Computed values

Ga₂CoHf₆ (#189) by r2SCAN -> atomic volume 19.1 Å³ per atom
Co₅NaO₈ (#166) by PBE -> atomic volume 9.9 Å³ per atom
CdBaAsF (#129) by HSE06 -> atomic volume 23.6 Å³ per atom
SrBiTe (Pmn21) by r2SCAN -> atomic volume 37.6 Å³ per atom
chalcopyrite silver indium selenide by HSEsol -> atomic volume 27.2 Å³ per atom [lab value: volume 27.27 Å³/atom (diffraction)]
CdNi₄Sm (#216) by r2SCAN -> atomic volume 14.4 Å³ per atom
NaGeO(PO4) (Pna21) by r2SCAN -> atomic volume 11.9 Å³ per atom
Au3P3H4 (C2/c) by r2SCAN -> atomic volume 17.5 Å³ per atom